- cubic FeCsO<sub>2</sub>: r²SCAN+U density 4.71 g/cm^3
- MnPt3Zn2 (space group P4/mmm): DFT (PBE) total magnetic moment per atom 0.00 μ_B/atom
- Hf<sub>2</sub>CoCuSn<sub>2</sub> intermetallic (space group P3m1): DFT (r2SCAN) total magnetic moment per atom 0.00 μ_B/atom
- PuNi3-type Fe<sub>3</sub>Th: DFT (r2SCAN) volume 16.4 Å³ per atom [lab value: volume 16.27 Å³/atom (diffraction)]